Ba3Dy2P4S16 (Pbcn): theory against experiment

Volume
- calculated, PBE: 25.86 Å³/atom
- calculated, HSE06: 25.56 Å³/atom
- calculated, PBEsol: 24.1 Å³/atom
- calculated, r2SCAN: 25.33 Å³/atom
- calculated, optB88-vdW: 24.89 Å³/atom
- calculated, BEEF-vdW: 26.18 Å³/atom
- calculated, LAK: 25.93 Å³/atom
- calculated, r2SCANh: 25.29 Å³/atom
- calculated, HSE06+D3: 23.66 Å³/atom
- calculated, vdW-DF2: 27.03 Å³/atom
- calculated, rVV10: 25.15 Å³/atom
- calculated, PBE0: 25.49 Å³/atom
- calculated, LDA: 23.07 Å³/atom
- calculated, revPBE: 27.3 Å³/atom
- expt.: 24.72 Å³/atom (293 K, diffraction)